{"compound": "MoIr3", "space_group": "P63/mmc, No. 194", "system": "+2.4% isotropic strain within the (11-20) plane", "method": "r²SCAN", "lattice constant a [angstrom]": 5.584, "c [angstrom]": 4.492, "density ρ [g/cm3]": 18.77, "nearest-neighbor distance averaged over all atoms [angstrom]": 2.709, "minimum first-shell distance around Mo [angstrom]": 2.714, "longest Mo–neighbour distance in the first coordination sphere [angstrom]": 2.796, "experimental value": "unstrained MoIr3 (MgCd3 type, P63/mmc): a = 5.487, c = 4.385 Å"}
{"compound": "Sc3RuAl2", "space_group": "P4/mmm, No. 123", "method": "r²SCAN", "lattice constant a [angstrom]": 3.309, "c [angstrom]": 10.02, "density ρ [g/cm3]": 4.387, "nearest-neighbor distance averaged over all atoms [angstrom]": 2.850, "average distance from Sc to its 14 nearest neighbors [angstrom]": 3.066}
{"compound": "CoGaAl2", "space_group": "Cmcm, No. 63", "method": "r²SCAN", "lattice constant a [angstrom]": 3.010, "b-axis length [angstrom]": 9.194, "c [angstrom]": 7.970, "density ρ [g/cm3]": 5.500, "nearest-neighbor distance averaged over all atoms [angstrom]": 2.437}
{"compound": "Y3NiAl3Ge2", "space_group": "P-62m, No. 189", "method": "r²SCAN", "lattice constant a [angstrom]": 6.938, "c [angstrom]": 4.161, "density ρ [g/cm3]": 5.281, "nearest-neighbor distance averaged over all atoms [angstrom]": 2.704, "experimental value": "a = 6.948, c = 4.157 Å (ordered Fe2P-type variant)"}
{"compound": "Pb4Cd2Se5Te", "space_group": "P-3m1", "method": "r²SCAN", "lattice constant a [angstrom]": 4.297, "c [angstrom]": 21.05, "density ρ [g/cm3]": 7.776, "nearest-neighbor distance averaged over all atoms [angstrom]": 3.013}
{"compound": "ZnCd5S4Te2", "space_group": "P1", "method": "HSE06", "lattice constant a [angstrom]": 7.354, "b-axis length [angstrom]": 7.355, "c [angstrom]": 7.390, "density ρ [g/cm3]": 5.112, "nearest-neighbor distance averaged over all atoms [angstrom]": 2.525}
{"compound": "InSbSnS", "space_group": "R3m, No. 160", "method": "r²SCAN", "lattice constant a [angstrom]": 4.798, "c [angstrom]": 18.59, "density ρ [g/cm3]": 5.206, "nearest-neighbor distance averaged over all atoms [angstrom]": 2.692}
{"compound": "Ga3AlN3As", "space_group": "Pm, No. 6", "system": "+1.2% isotropic strain within the (001) plane", "method": "r²SCAN", "lattice constant a [angstrom]": 5.542, "b-axis length [angstrom]": 3.393, "c [angstrom]": 5.841, "density ρ [g/cm3]": 5.339, "nearest-neighbor distance averaged over all atoms [angstrom]": 2.017, "minimum first-shell distance around As [angstrom]": 2.286}
{"compound": "MgPb2S2Se", "space_group": "I4/mmm", "method": "HSE06", "lattice constant a [angstrom]": 4.127, "c [angstrom]": 17.49, "density ρ [g/cm3]": 6.486, "nearest-neighbor distance averaged over all atoms [angstrom]": 2.699}
{"compound": "BaNb2O6", "space_group": "Pbam, No. 55", "method": "HSE06", "lattice constant a [angstrom]": 6.103, "b-axis length [angstrom]": 10.51, "c [angstrom]": 3.877, "density ρ [g/cm3]": 5.597, "nearest-neighbor distance averaged over all atoms [angstrom]": 1.980, "experimental value": "BaNb2O6 (orthorhombic): density = 5.44 g/cm³ (298 K)"}
{"compound": "CaMg2Bi2", "space_group": "P-3m1", "system": "at 0.5 GPa", "method": "r²SCAN", "lattice constant a [angstrom]": 4.729, "c [angstrom]": 7.668, "density ρ [g/cm3]": 5.666, "nearest-neighbor distance averaged over all atoms [angstrom]": 2.985, "minimum first-shell distance around Ca [angstrom]": 3.302, "longest Ca–neighbour distance in the first coordination sphere [angstrom]": 3.302, "experimental value": "CaMg2Bi2 (Al2CaSi2 type, P-3m1) at ambient pressure: density = 5.8 g/cm³ (direct density measurement); CaMg2Bi2 (CaAl2Si2 type, trigonal, P-3m1) at ambient pressure: a = 4.733, c = 7.678 Å (300 K, neutron powder diffraction)"}
{"compound": "Hf2TiSe3Te3", "space_group": "P3m1, No. 156", "system": "at a pressure of 0.5 GPa", "method": "r2SCAN+D3(BJ)", "lattice constant a [angstrom]": 3.775, "c [angstrom]": 19.26, "density ρ [g/cm3]": 7.155, "nearest-neighbor distance averaged over all atoms [angstrom]": 2.718, "minimum first-shell distance around Hf [angstrom]": 2.646, "longest Hf–neighbour distance in the first coordination sphere [angstrom]": 2.868}
{"compound": "In2AlAsSb2", "space_group": "I-4m2", "system": "+4.5% biaxial strain in the (001) plane", "method": "r²SCAN", "lattice constant a [angstrom]": 4.642, "c [angstrom]": 17.94, "density ρ [g/cm3]": 4.940, "nearest-neighbor distance averaged over all atoms [angstrom]": 2.722, "minimum first-shell distance around As [angstrom]": 2.718, "longest As–neighbour distance in the first coordination sphere [angstrom]": 2.718}
{"compound": "Co4PtNi", "space_group": "P6/mmm, No. 191", "system": "at a pressure of 6 GPa", "method": "r²SCAN", "lattice constant a [angstrom]": 4.007, "c [angstrom]": 4.945, "density ρ [g/cm3]": 11.82, "nearest-neighbor distance averaged over all atoms [angstrom]": 2.367, "minimum first-shell distance around Co [angstrom]": 2.314, "longest Co–neighbour distance in the first coordination sphere [angstrom]": 2.647}
{"compound": "Cs2ScAlTe4", "space_group": "C2, No. 5", "method": "r²SCAN", "lattice constant a [angstrom]": 8.454, "b-axis length [angstrom]": 13.62, "c [angstrom]": 6.628, "density ρ [g/cm3]": 4.016, "nearest-neighbor distance averaged over all atoms [angstrom]": 2.996, "conventional unit-cell parameter β [°]": 113.2}
{"compound": "Sc2SbBi", "space_group": "P63/mmc, No. 194", "system": "+1.5% isotropic strain within the (0001) plane", "method": "r²SCAN", "lattice constant a [angstrom]": 4.273, "c [angstrom]": 13.65, "density ρ [g/cm3]": 6.476, "nearest-neighbor distance averaged over all atoms [angstrom]": 2.978, "minimum first-shell distance around Sb [angstrom]": 2.956, "longest Sb–neighbour distance in the first coordination sphere [angstrom]": 2.956}